* tetragonal ordered Hf0.5Zr0.5GeO4 (space group I-4, No. 82), +1% strain along the [110] axis, no transverse cell relaxation: DFT-PBE (remark: doubtful) directionally averaged hole effective mass (harmonic mean) 1.477 m_e
* FePdPt2 (space group P4/mmm), on the lattice of FePdNi2: revTPSS electronic density of states near the Fermi level (within about 0.2 eV) 0.989 states/eV per atom, spin polarisation of the electronic states near the Fermi level -37.02 %, maximum spin magnetic moment on a single atom 2.907 μB
* orthorhombic HfFe6Ga6 (space group Immm, No. 71): DFT-PBE maximum spin magnetic moment on a single atom 1.900 μB
* tetragonal LiBGeO4 (space group I-4, No. 82), +2.4% equibiaxial strain in (001): DFT-PBEsol mean atomic volume 10.3 Å³ per atom; vs measured: unstrained LiBGeO4 (I-4): volume = 9.99 Å³/atom (diffraction)
* cubic Ni2MgGe (space group Fm-3m, No. 225): DFT-PBEsol ΔE_f -0.31 eV/atom
* monoclinic Pb3Hf2SnO9 (space group Pm, No. 6): DFT (LDA) computed smallest direct gap 2.803 eV
* face-centered cubic Ru: CHGNet 0.3.0 (machine-learned potential) Hill-averaged shear modulus G_H 43.86 GPa, Hill Young's modulus E_H 125.1 GPa, elastic modulus C11 303.6 GPa, elastic modulus C12 273.9 GPa, elastic modulus C44 86.95 GPa, Hill-averaged Poisson ratio 0.426; vs measured: Ru (P63/mmc): shear modulus = 172 GPa, Young's modulus = 422 GPa (annealed); Ru (hcp, P63/mmc): Poisson's ratio = 0.25
* 2H-SnS2 (space group P-3m1, No. 164), +1% equibiaxial strain in (0001): PBE+D3(BJ) total energy per atom referenced to zero strain 2.030 meV/atom, average in-plane normal stress (+ tensile, − compressive) 1.440 GPa
* L12 AuCu3 (space group Pm-3m, No. 221), +3% strain applied along the [001] axis: EAM (force field) total energy per atom referenced to zero strain 3.391 meV/atom, applied uniaxial stress (σ > 0 for tension) 2.881 GPa
* LiAlF4 (space group P-43m): PET-MAD-S 1.6 (machine-learned potential) mean atomic volume 11.6 Å³ per atom
* HgBiSeS2, nanosheet: DFT-PBE computed energy gap 0.79 eV
* tetragonal Al2Co (space group P4/mmm, No. 123): DFT-PBEsol electronic density of states near the Fermi level (within about 0.4 eV) 0.453 states/eV per atom, highest Γ-point phonon frequency of the simulation cell 420.4 cm^-1
* monoclinic Sc2GaAl3N6 (space group Cm, No. 8): DFT-PBE mean atomic volume 9.8 Å³ per atom
* MgIn2Se4 (space group Fd-3m): PBE+D3(BJ) E − E(I-42d) -23.12 meV/atom
* half-Heusler TiNiSi: GW (G0W0 from PBE) computed energy gap 1.10 eV
* HfVN2 (space group P4/mmm): MACE-MPA-0 (machine-learned potential) Hill-averaged shear modulus G_H 106.0 GPa, Hill Young's modulus E_H 277.0 GPa, elastic modulus C11 406.6 GPa, elastic modulus C12 177.5 GPa, elastic modulus C13 144.4 GPa, elastic modulus C33 406.5 GPa
* rhombohedral ordered In0.5Al0.5N (space group R3m, No. 160): DFT-HSE06 computed energy gap 1.82 eV; vs measured: In0.5Al0.5N (alloy, wurtzite, P63mc): optical gap = 2.56 eV (film, sputtered on sapphire, degenerate n-type 10^20-10^21 cm-3, Burstein-Moss shifted)
* ZrNi2 (space group Fd-3m): DFT-PBEsol frequency of the lowest Γ-point optical mode (negative values denote imaginary frequencies) 98.23 cm^-1
* HfTi3Si8 (space group Amm2), +4.5% shear strain between [100] and [010]: r2SCAN+rVV10 electronic density of states near the Fermi level (within about 0.4 eV) 0.262 states/eV per atom
* MoSnS2Se2, nanosheet: DFT-r2SCAN vacuum work function 5.66 eV
* trigonal HfTi2N3 (space group P-3m1, No. 164): DFT-r2SCAN computed energy gap 0.00 eV
* rhombohedral ordered YSc0.5Ga0.5N2 (space group R-3m, No. 166): DFT (LDA) ε_s 54.9
* B2 NiGa, -2% equibiaxial strain in (110): vdW-DF2 mean atomic volume 13.7 Å³ per atom; vs measured: unstrained NiGa (Pm-3m): volume = 12.09 Å³/atom (diffraction)
* tetragonal ZrTi3NbN5 (space group I4mm, No. 107): LDA (VWN) electronic density of states near the Fermi level (within about 0.2 eV) 0.409 states/eV per atom